Simulation summary

When SrGe3Br6 (P3m1) is calculated with r²SCAN+rVV10, the net moment is 0.00 μB per atom. When CrAsO4 (P-421m) is calculated with r²SCAN+U, the energy of formation is -1.81 eV per atom. Measurements on CrAsO4 (phase not stated) find a formation enthalpy of -1062.1 kJ/mol (298.15 K). We ran r2SCAN meta-GGA on CaCo2Zn3 (P6/mmm) and found that its largest atomic moment is 1.59 μB, its magnetisation is 0.00 T, its size of the spin polarisation at Fermi level is 0.0 % and its lead of parallel spins over the best other order is -17 meV per magnetic atom. We ran DFT (PBE) on MnAlSi (P4/nmm) and found that its net moment is 0.00 μB per atom. We ran r2SCAN meta-GGA on magnesium ditelluride (MgTe2) (P21/c) and found that its energy of formation is -0.70 eV per atom. When manganese bismuth telluride (Bi2MnTe4) (R-3m) is calculated with HSE06 hybrid DFT, the calculated band gap is 1.14 eV. Measurements on Bi2MnTe4 (R-3m) find a band gap of 0.17 eV (single crystal, 30 K, infrared interband onset). We ran r2SCAN meta-GGA on CeNi4Si (Cmmm) and found that its net moment is 0.00 μB per atom. When Sc2ZrO4S (P63/mmc) is calculated with DFT (PBE), the shear modulus is 75 GPa and the Young's modulus is 194 GPa. We ran rev-vdW-DF2 on LuHCl2 (P63/mmc) and found that its calculated least direct gap is 4.01 eV. We ran r²SCAN+rVV10 on RbKCuBr4 (P21) and found that its energy of formation is -1.28 eV per atom. We ran DFT (PBE) on GdIr6SnB2 (P4/mmm) and found that its energy of formation is -0.29 eV per atom. When LiIn (P63/mmc) is calculated with r2SCAN meta-GGA, the volume is 20.5 Å³ per atom. As measured, LiIn (Fd-3m) has a volume of 19.53 Å³/atom (diffraction). When Ca2NiCoN2 (P42/mnm) is calculated with r2SCAN meta-GGA, the density is 4.25 g/cm³, the energy above competing phases is 9 meV/atom, the cohesive energy is 4.58 eV/atom and the states at Fermi level is 0.23 per eV per atom. We ran r2SCAN meta-GGA on Cs3Mn4Co4As7 (P4/mmm) and found that its calculated band gap is 0.00 eV. We ran r²SCAN+rVV10 on TiTeI (P21/m) (remark: the magnetic order is undecided) and found that its lead of parallel spins over the best other order is 3.8 meV per magnetic atom. When Mg5Be2B12 (P2/m) is calculated with DFT (PBE), the shear modulus is 101 GPa and the Young's modulus is 244 GPa. When sodium beryllium fluoroborate (NaBe2(BO3)F2) (P21) is calculated with r2SCAN meta-GGA, the density is 2.51 g/cm³, the energy above competing phases is 15 meV/atom and the cohesive energy is 5.77 eV/atom. We ran r²SCAN0 on elpasolite Cs2NaErF6 (remark: 4f levels left out) and found that its calculated band gap is 10.66 eV. When ScMnCo4 (F-43m) is calculated with r2SCAN meta-GGA, the calculated band gap is 0.00 eV. We ran DFT (PBE) on Cs4HfSe4 (P-421c) and found that its volume is 45.0 Å³ per atom. We ran r²SCAN+rVV10 on WAsTe (R-3m) and found that its energy of formation is -0.05 eV per atom. When HgF3 (Pm-3m) is calculated with DFT (PBE), the net moment is 0.00 μB per atom. When Na2BaSn (P63mc) is calculated with HSE06 hybrid DFT, the net moment is 0.00 μB per atom. When LiMnCuGe (F-43m) is calculated with r2SCAN meta-GGA, the largest atomic moment is 3.82 μB, the magnetisation is 0.00 T and the lead of parallel spins over the best other order is -143.5 meV per magnetic atom. When BiThGeTaO8 (I-4) is calculated with r2SCAN meta-GGA, the density is 8.72 g/cm³, the energy above competing phases is 39 meV/atom and the cohesive energy is 6.25 eV/atom. When Fe2RhCl6 (Pnnm) is calculated with r²SCAN+rVV10, the largest altermagnetic splitting is 0.33 eV, the mean altermagnetic splitting is 0.047 eV and the lead of the best altermagnetic order over the best other is 15.3 meV per magnetic atom. When SrGa2Bi2 (P63/mmc) is calculated with r2SCAN meta-GGA, the energy of formation is -0.42 eV per atom. We ran r2SCAN meta-GGA on ordered Ba0.5Ca0.5P3 (P1) and found that its energy of formation is -0.74 eV per atom. When RbScMo2O8 (P-3m1) is calculated with r2SCAN meta-GGA, the volume is 18.4 Å³ per atom. We ran DFT (PBE) on Gd2MnC2Br (Amm2) and found that its energy of formation is -0.64 eV per atom. When CrCl2 (Pnnm) is calculated with r2SCAN meta-GGA, the density is 2.93 g/cm³, the energy above competing phases is -44 meV/atom and the cohesive energy is 3.43 eV/atom. Measurements on it find a density of 2.878 g/cm³ (orthorhombic) and a cohesive energy of 3.58 eV per atom (heats of formation). We ran r²SCAN+U on LiMn3O6 (C2/m) and found that its energy of formation is -1.96 eV per atom.